PrMo2Si2C [P4/mmm]
functional: r²SCAN
bulk modulus: 178 GPa

As1 Cd1 Ge1 P1 [I212121, no. 24]
functional: r²SCAN
bulk modulus: 67 GPa

CaFe2O4-type CaCo2O4
functional: r²SCAN+U
bulk modulus: 216 GPa

FeWO4 [P-1]
functional: r²SCAN+U
bulk modulus: 150 GPa
expt.: FeWO4 (P2/c): bulk modulus = 136 GPa (powder, high-pressure XRD to 20 GPa)

Cu2TeSe3 [Cc]
functional: r²SCAN+rVV10
bulk modulus: 47 GPa

Rb3CuTe2 [R-3c]
functional: r²SCAN+rVV10
bulk modulus: 15 GPa

As6 Ba2 Cu7 O24 [P-1, no. 2]
functional: r²SCAN+U
bulk modulus: 83 GPa

Mo12 Ni1 Si3 [Fm-3, no. 202]
functional: r²SCAN
bulk modulus: 265 GPa

LaIrSi-type BaPtAs
functional: r²SCAN+rVV10
bulk modulus: 81 GPa

ordered Ba0.5Sr0.5O [R-3m, no. 166]
functional: r²SCAN
bulk modulus: 83 GPa

MnNiSn [F-43m]
functional: r²SCAN
bulk modulus: 102 GPa

Mg1 Rh4 Sc3 [R-3m, no. 166]
functional: r²SCAN
bulk modulus: 144 GPa